Within r2SCAN+D3(BJ), AuAgCu2 in I4/mmm is found to have a resistivity times mean free path, ρλ (in the basal plane) of 8.165 10⁻¹⁶ Ω m² and a resistivity times mean free path, ρλ (along c) of 8.111 10⁻¹⁶ Ω m². Within PBEsol, ZrTiZn₄ in Pmmm (remark: without LO-TO splitting) is found to have a top optical phonon of 263 cm-1. Within PET-OMat-S (machine-learned potential), NbAgCo4 in F-43m is found to have a shear modulus (Hill average) of 70.94 GPa, a Young's modulus (Hill average) of 186.8 GPa, an elastic constant C11 of 249.1 GPa, an elastic constant C12 of 129.8 GPa, an elastic constant C44 of 79.63 GPa and a Poisson's ratio (Hill average) of 0.316. Within PET-OMAD-S (machine-learned potential), Cs₃AuSeS in R3c (remark: without LO-TO splitting) is found to have a top optical phonon of 329 cm-1. Within mBEEF, NaCuC₂ in P4/mmm (+0.5% uniaxial strain along [100]) is found to have a calculated band gap of 1.39 eV. TaNbMo in Imma was studied in PBEsol, where its energy of formation equals 0.04 eV/atom. wurtzite BP was studied in r²SCAN, where its mean electronic relative permittivity equals 8.677. When BP (zinc-blende, F-43m) is measured, the electronic permittivity is 8.2. Li₃YAs₂ in P3̄m1 was studied in r²SCAN, where its energy of formation equals -1.17 eV/atom. HgSnBiAs in I2₁2₁2₁ was studied in HISS, where its volume equals 32.3 Å³/atom. Within r²SCAN, Sc₂InAlN₄ in P3m1 (at 12 GPa) is found to have a lowest optical phonon at the zone centre (negative if imaginary) of 136.5 cm⁻¹, a mean lattice thermal conductivity at 300 K of 27.93 W/(m K), a lattice thermal conductivity across the c axis at 300 K of 24.99 W/(m K), a lattice thermal conductivity along the c axis at 300 K of 33.80 W/(m K) and a mean lattice thermal conductivity at 300 K with a single isotope of each element of 27.96 W/(m K). rhombohedral BiFeO₃ in R3c (-0.5% uniaxial strain along [0001]) was studied in PBEsol, where its volume equals 12.1 Å³/atom. As measured, unstrained BiFeO3 (R3c) has a volume of 12.46 Å³/atom (298 K, diffraction). PdPt₂Bi₂ in R3̄m (-2% biaxial strain in the (0001) plane) was studied in LDA, where its density of states within about 0.2 eV of the Fermi level equals 0.411 states/eV per atom, its energy relative to the unstrained cell equals 9.110 meV/atom and its mean in-plane stress, positive in tension equals -3.456 GPa.